chloraluminite (AlCl3·6H2O): calculated and measured properties

Volume. Calculations give 10.48 Å³/atom with r²SCAN+rVV10. In the lab it is 10.92 Å³/atom (diffraction).

Density. Calculations give 1.74 g/cm³ with r²SCAN+rVV10. Measurements give 1.666 g/cm³ (trigonal).

Formation energy. Calculations give -1.316 eV/atom with r²SCAN+rVV10. In the lab it is -2680 kJ/mol for AlCl3(H2O)6, or -1.2626 eV/atom (formation enthalpy, 298 K) and -2691.6 kJ/mol for AlCl3(H2O)6, or -1.268 eV/atom (formation enthalpy, chloraluminite, 298.15 K).